Calculated properties

Formula & Space group & Functional & Empirically estimated Vickers hardness [GPa] & Longitudinal acoustic velocity (polycrystalline average) [km s⁻¹] & Polycrystalline shear wave velocity [km s⁻¹] & θD from the mean sound velocity [K] & expt. \\
\hline
In₃GaSb₄ & P4̄3m & PET-MAD-S 1.6 (machine-learned potential) & 3.315 & 3.610 & 1.980 & 204.1 & - \\
GaAlB₂As₃P & Pm & DFT-PBEsol & 9.928 & 6.418 & 3.842 & 488.1 & - \\
InGa3Sb2As2 & Pmm2 & DFT-PBEsol & 4.750 & 4.201 & 2.384 & 263.4 & - \\
Al4Sb3As & P-43m & DFT-PBEsol & 4.687 & 4.887 & 2.739 & 300.7 & - \\
Al4SiGe3P4 & Cm & DFT-PBEsol & 7.050 & 6.769 & 3.860 & 462.2 & - \\
In₂GaAlSbP₃ & Pm & DFT-PBEsol & 5.087 & 4.956 & 2.720 & 310.1 & - \\
zinc blende aluminum arsenide & F4̄3m & PET-OMAD-S (machine-learned potential) & 5.528 & 5.612 & 3.148 & 367.3 & Knoop hardness = 5 GPa, longitudinal speed of sound = 5.7 km/s (approximate, derived from GaAs/AlAs superlattice line frequencies with elastic model, along growth axis, Raman folded acoustic phonons), Debye temperature = 417 K (cubic, 300 K) \\
Ga₂AlAs₂P & Cm & DFT-PBEsol & 6.565 & 5.495 & 3.143 & 372.0 & - \\
Ga₃BP₄ & Cm & DFT (LDA) & 9.463 & 6.800 & 3.940 & 499.7 & - \\
Al4Si3GeP4 & Cm & DFT-PBEsol & 7.265 & 7.574 & 4.298 & 518.6 & - \\
SnGeSi₈C₂ & Cm & DFT-PBEsol & 6.236 & 6.436 & 3.455 & 441.6 & - \\
GaAl₃As₂PSb & Pm & HISS & 6.981 & 5.869 & 3.397 & 392.0 & - \\
GaB₃N₄ & P4̄3m & PBEsol+D4 & 36.59 & 11.77 & 7.215 & 1236 & - \\
InB₄PSb₃As & P1 & DFT-PBEsol & 11.05 & 5.787 & 3.529 & 444.5 & - \\
Al₆As₅N & P31m & DFT (r2SCAN) & 7.627 & 6.426 & 3.652 & 444.5 & - \\
InAl4SbP4 & Cm & DFT-PBEsol & 5.833 & 6.092 & 3.372 & 393.9 & - \\
AlB2AsPSb & Cm & HISS & 12.78 & 7.103 & 4.359 & 555.3 & - \\
Ga₄AsPSb₂ & I4̄ & DFT-PBEsol & 5.826 & 4.647 & 2.701 & 306.5 & - \\
Sn3Si5 & P-43m & PET-OMat-S (machine-learned potential) & 5.726 & 5.275 & 3.080 & 344.2 & - \\
Ga₄AlAs₄N & P1 & DFT-PBEsol & 7.317 & 5.336 & 3.047 & 373.2 & - \\
SiGe₄C & Cm & DFT-PBEsol & 9.920 & 6.007 & 3.612 & 452.4 & - \\
SnSi₂Ge₃N₈ & Pm & hybrid DFT (HSE06) & 12.47 & 8.023 & 4.115 & 594.9 & - \\
Al₄N₃P & P4̄3m & DFT-PBEsol & 12.42 & 9.444 & 5.257 & 748.6 & - \\
Si₇C₅ & P31m & DFT (LDA) & 22.39 & 11.19 & 6.905 & 1007 & - \\